First-principles data

* ScIn2P2As (P-6m2), at 3 GPa: PBE+D3(BJ) ΔV/V0 -7.326 %
* ScGaO3 (P63/mmc), +2% biaxial strain in the (0001) plane, other dimensions held: PBEsol average nearest-neighbor distance 1.993 Å, shortest Ga–neighbor distance in the first coordination shell 1.937 Å, first-shell Ga bond distance (max.) 1.961 Å
* ordered Cd0.5Hg0.5Te (P3m1), -2% uniaxial strain along [11-20]: r²SCAN mean transverse normal strain 0.659 %
* Ba3Fe2O6 (I4/mmm): rigid-ion Morse (force field) stiffness matrix element C44 34.18 GPa, ν (Hill average) 0.327, vL (polycrystal) 4.934 km s⁻¹, polycrystalline transverse sound velocity 2.504 km s⁻¹, ΘD (elastic) 334.4 K
* YGdCuO4 (Cmcm), on the lattice of LaGdCuO4: r²SCAN net magnetization 1.00 μB/atom
* theta-Al2O3 (C2/m): HSE06@PBE theoretical minimum direct energy gap 6.763 eV [expt.: Al2O3 (R-3c): band gap = 8.8 eV]
* RuWO5 (I4mm): LDA N(E) within ~0.2 eV of EF 0.729 states/eV per atom, maximum local spin moment 0.001 Bohr magnetons
* B2NP (P3m1), +1% uniaxial strain along [1-100]: MACE-MPA-0 (machine-learned potential) volume 9.1 Å³ per atom